DFT results

* Ag$_3$Au$_2$Zn (P4/mmm): HSE06 N(E) within ~0.2 eV of E$_F$ 0.248 states/eV per atom
* YNbO$_4$ (P2/c), uniaxial strain ε = +2.4% along [100]: HSE06 (remark: without LO-TO splitting) highest optical phonon frequency at Γ 814 cm⁻¹; vs lab value: unstrained YNbO4 (M fergusonite (monoclinic), C2/c): highest zone-centre phonon = 832 cm⁻¹ (Raman-active modes only, Raman spectroscopy)
* InSbS$_3$ (Cmc2$_1$): HSE06+D3(BJ) (remark: without LO-TO splitting) highest optical phonon frequency at Γ 334 cm⁻¹
* Sc$_2$FePd (P4/mmm): HSE06 average volume per atom 16.4 Å^3/atom
* PdPtAs4 (P21/c): PBEsol average bond length from Pt to its 6 closest atoms 2.497 Å, average bond length from Pd to its 6 closest atoms 2.495 Å
* BaCo$_2$Cu (Cm): SevenNet-l3i5 (machine-learned potential) average volume per atom 19.7 Å^3/atom
* BiSeBr (P63mc), +1.5% biaxial strain in the (0001) plane: LDA min. optical phonon freq. at Γ (imag. as negative) 22.82 cm⁻¹
* MgCdSSe (R3m), -0.75% biaxial strain in the (0001) plane: PET-OMAD-S (machine-learned potential) E$_{strained}$ − E$_{unstrained}$ 0.738 meV/atom, direction-averaged in-plane stress σ$_{ip}$ (positive for tension) -0.647 GPa
* K$_2$HOCl (P2$_1$/m), uniaxial strain ε = +2% along [001]: r2SCAN+D4 E$_{strained}$ − E$_{unstrained}$ 0.821 meV/atom, stress along the uniaxial loading direction (positive for tension) 0.636 GPa
* PbTi$_2$O$_5$ (C2): r2SCAN (remark: doubtful) m$_e$* 1.91 m_e
* Pb$_2$HgO$_2$Cl$_2$ (C2/m): PBEsol relative permittivity ε$_r$ (electronic contribution, averaged over directions) 5.426, static refractive index n(0) averaged over directions 2.329
* ScBiSe (I4/mmm): SOGGA11 compression modulus 68 GPa
* Hf$_2$VN$_3$ (Immm): PBEsol heat of formation -1.60 eV per atom
* V3B4 (Immm): PBEsol (remark: without LO-TO splitting) highest optical phonon frequency at Γ 920 cm⁻¹
* Fr2Na3Br5 (C2/m): r2SCAN lattice parameter a 16.24 Å, unit-cell parameter b 4.706 Å, c 11.53 Å, density 4.189 g/cm3, nearest-neighbor distance averaged over all atoms 3.068 Å, angle between the a and c axes of the conventional cell 124.7 °
* B5P3AsSb (R3m): PBEsol heat of formation -0.10 eV per atom
* GaAl2N3 (P63mc), at 12 GPa: r2SCAN min. optical phonon freq. at Γ (imag. as negative) 86.64 cm⁻¹, mean κ$_{lat}$ (T = 300 K) 200.1 W/(m K), phonon thermal conductivity perpendicular to the c-axis at 300 K 242.6 W/(m K), c-axis lattice thermal conductivity at 300 K 115.0 W/(m K), κ$_l$,avg (300 K, no isotope scattering) 212.5 W/(m K)
* Mg$_2$Os$_2$P (P4/mbm): PBEsol heat of formation -0.17 eV per atom
* α-Ti, uniaxial strain ε = -1.6% along [1$\bar{1}$00]: PBEsol average volume per atom 16.6 Å^3/atom; vs lab value: unstrained Ti (P63/mmc): volume = 17.64 Å³/atom (diffraction)
* CsLiCdS2 (I-4m2): PBEsol m$_e$* 0.25 m_e
* Nb2MoO8 (P1), +0.8% biaxial strain in the (001) plane: r2SCAN E$_{strained}$ − E$_{unstrained}$ 1.116 meV/atom, direction-averaged in-plane stress σ$_{ip}$ (positive for tension) 1.554 GPa
* CuSn$_2$ (I4/mcm): WC N(E) within ~0.2 eV of E$_F$ 0.403 states/eV per atom
* NiP (Cmcm): r2SCAN min. optical phonon freq. at Γ (imag. as negative) 78.44 cm⁻¹
* SrCoO$_6$Br (P312), uniaxial strain ∥ [0001]: +1%, transverse dimensions constant: DD-RSH-CAM calculated lowest direct bandgap 4.887 eV
* Co2P2O7 (C2/m): r2SCAN highest spin magnetic moment among all atomic sites 2.682 μ_B
* SnSi$_5$ (P2/m): GFN1-xTB (tight binding) G$_{VRH}$ 36.94 GPa, E$_{Hill}$ 95.63 GPa, polycrystalline Poisson's ratio ν (Hill average) 0.294, Vickers hardness (empirical model) 5.578 GPa, isotropic aggregate V$_P$ 6.425 km s⁻¹, transverse elastic wave velocity in the polycrystal 3.468 km s⁻¹
* HfIr$_7$ (Fm$\bar{3}$m): OFR2 average volume per atom 14.6 Å^3/atom
* TiNbP$_2$ (P$\bar{3}$m1): HSE06 single-crystal elastic constant C13 160.8 GPa, single-crystal elastic constant C33 324.9 GPa, single-crystal elastic constant C44 190.1 GPa, polycrystalline Poisson's ratio ν (Hill average) 0.239, isotropic aggregate V$_P$ 7.638 km s⁻¹, transverse elastic wave velocity in the polycrystal 4.472 km s⁻¹
* GaP (Pa$\bar{3}$): PET-MAD-S 1.6 (machine-learned potential) average volume per atom 18.8 Å^3/atom; vs lab value: GaP (F-43m): volume = 20.24 Å³/atom (diffraction)
* L12 Fe$_3$Pt (Pm$\bar{3}$m), ε$_{biax}$ = +3% in the (111) plane: PBEsol+DMFT largest long-lived d-shell local moment in the paramagnetic state 2.395 μ_B, largest instantaneous d-shell moment m$_{inst}$ 2.701 μ_B
* KMnTe$_2$ (I$\bar{4}$m2): LDA total magnetic moment per atom 1.00 μB/atom
* Sr$_2$Fe$_2$OS$_2$Cl$_2$ (I4/mmm), uniaxial strain ε = +1% along [001]: PBEsol min. optical phonon freq. at Γ (imag. as negative) -52.09 cm⁻¹